DFT results

Compound  Symmetry  System  Method  Remark  Result  experiment
orthorhombic TaSr₄SbN₂O₆  Amm2  -  HSE06+BSE  -  lowest direct exciton binding energy 0.479 eV; optical gap (lowest bright exciton) 3.566 eV; reflectance at 589 nm 13.46 %; refractive index at 589 nm 2.159  -
VMoCo8  P4/m  -  r2SCAN  doubtful  incompressibility 200 GPa  -
tetragonal Pt₄Co  I4/mmm  -0.8% biaxial strain in the (001) plane  PBEsol+DMFT  -  largest persistent d-electron local moment in the paramagnet 1.346 μB; largest instantaneous d-shell magnetic moment 1.817 μB; quasiparticle mass enhancement factor m*/m_b 2.071  -
monoclinic SnCo₄Fe  C2/m  -  PBEsol  -  volume 12 A^3/atom  -
rhombohedral SnPdCu₂  R3m  at 2.5 GPa  r2SCAN  -  average DOS within approximately ±0.2 eV of the Fermi level 0.301 states/eV per atom  -
monoclinic C₆H₈N₂O₂  P2₁/c  -  optB86b-vdW  -  CBM effective mass 2.65 m_e  -
monoclinic Zn₂Ba₄N₂AsP  Pm  -  r2SCAN  -  formation enthalpy -0.9 eV/atom  -
orthorhombic WSi₂  Cmcm  -  PBEsol  -  average DOS within approximately ±0.2 eV of the Fermi level 0.310 states/eV per atom  -
monoclinic Zn₂SeTe  Cm  on the lattice of Mn2SeTe  r2SCAN  -  directionally averaged hole effective mass (harmonic mean) 0.274 m_e  -
trigonal NiRuCoSi₆  P3m1  -  vdW-DF-cx  -  average DOS within approximately ±0.2 eV of the Fermi level 0.354 states/eV per atom  -
tetragonal AlIn₂N₃  I4/mmm  -  BLYP  -  calculated band-gap energy 1.0 eV  -
trigonal CrMo₂HfN₄  P3m1  -  r2SCAN  -  average DOS within approximately ±0.4 eV of the Fermi level 0.335 states/eV per atom; DOS spin polarization near E_F 12.97 %; largest atomic spin magnetic moment 2.351 μB  -
wurtzite BP  -  +4.5% shear strain between [1-100] and [11-20]  PBEsol  -  CBM effective mass 0.32 m_e  unstrained BP (zincblende, F-43m): electron mass = 0.67 m_e (300 K)
tetragonal Ga₄Co₂Fe  I4/mmm  -2.4% biaxial strain in the (001) plane  PBEsol  -  net magnetization 0.0 μ_B/atom  -
trigonal InAlSi₂S₆  P312  -  LMBJ  -  calculated band-gap energy 2.8 eV  -
tetragonal Ni₂RuTiGe₂  P4mm  -  PET-OMat-S (machine-learned potential)  without LO-TO splitting  highest phonon wavenumber at q = 0 (without LO–TO splitting) 300 cm^-1  -
Ge3SeTe2  Pmmn  -2.4% uniaxial strain along [100]  BEEF-vdW  -  volume 27 A^3/atom  -
ZnGa2SnO6  R3  +3% uniaxial strain along [11-20]  DSH  -  calculated minimum direct energy gap 4.651 eV  -
orthorhombic Y₂CsBr₇  Cmmm  -  r2SCAN  doubtful  directionally averaged hole effective mass (harmonic mean) 0.945 m_e  -
rhombohedral Zn₂Pb₅Se₂Te₅  R3m  -  r2SCAN  -  formation enthalpy -0.5 eV/atom  -
rhombohedral Cd₄HgSSe₄  R3m  -  PBEsol  -  volume 28 A^3/atom  -
cubic Cu₃Mg₃Sb₄  P4̄3m  -  r2SCAN  -  theoretical density 5.144 g/cc; mean distance to the closest neighbouring atom 2.673 Å; lattice parameter a 6.234 Å; ⟨d_NN⟩ (Sb site, 6-fold coordination) 2.723 Å  -
monoclinic Sn₃Pb₂CdTe₅Se  Cm  -  r2SCAN  doubtful: the gap is so narrow that the bands may be crossed or inverted  calculated band-gap energy 0.1 eV  -
monoclinic Cd₆S₂SeTe₃  Cm  -1% biaxial strain in the (001) plane  AM05  -  calculated band-gap energy 0.4 eV  -
cubic Kr  Im3̄m  -  r2SCAN+rVV10  -  calculated band-gap energy 8.0 eV  Kr (Fm-3m): band gap = 11.59 eV
monoclinic SnNbS₂Se₂  C2/m  -  rVV10  without LO-TO splitting  highest phonon wavenumber at q = 0 (without LO–TO splitting) 297 cm^-1  -
orthorhombic Ni₃CoPd₂Ir₂Si₄  Fmm2  +2.25% shear strain between [010] and [100]  HSE06  -  calculated band-gap energy 0.0 eV  -
rhombohedral BiSb₂Te₄  R3̄m  -  rVV10  -  calculated band-gap energy 0.0 eV  -
cubic In₂Au  Fm3̄m  +1.5% biaxial strain in the (110) plane  WC  -  calculated band-gap energy 0.0 eV  unstrained In2Au (Fm-3m): band gap = 0 eV (a metal, no gap)
tetragonal Al₃Ag₄La₂Si  P4̄m2  -  OFR2  doubtful  average DOS within approximately ±0.2 eV of the Fermi level 0.595 states/eV per atom  -
orthorhombic IrTa  Pmma  -  r2SCAN  -  lattice parameter a 13.79 Å; lattice parameter b 2.857 Å; unit-cell edge length c 4.827 Å; theoretical density 19.55 g/cc; mean distance to the closest neighbouring atom 2.765 Å  a = 13.661, b = 2.83, c = 4.803 Å (diffraction, on the paper's own axes)
PdAgZnAl  F-43m  -  PBEsol  -  incompressibility 143 GPa  -